First-principles data

PbSnSSe(112̄0) (R3m, No. 160), 8.5 Å thick film by GGA-PBEsol → computed smallest direct gap 1.134 eV
BiSbS₃ (Cm, No. 8) by HSE06@PBE → computed smallest direct gap 1.240 eV
NaSrP (P6̄2m, No. 189) by PBE0@PBE → computed smallest direct gap 2.624 eV
GeSiN₂O(010) (Cm, No. 8), 6.0 Å thick film by r²SCAN → computed smallest direct gap 2.401 eV
wurtzite cadmium(II) sulfide(101̄0), 10.9 Å thick film by PBE0@PBE → computed smallest direct gap 2.983 eV; vs experiment: bulk CdS (hexagonal (wurtzite), P63mc): band gap = 2.44 eV (powder, UV-Vis diffuse reflectance)
GaAl₂P₃(112̄0) (P3m1, No. 156), 7.7 Å thick film by GGA-PBE → computed smallest direct gap 1.525 eV
In2SeS (P3m1), sheet, 2 layers by PBE+D3(BJ) → computed smallest direct gap 1.255 eV
ZrSSe (P3m1), sheet, 3 layers by LDA → computed smallest direct gap 1.051 eV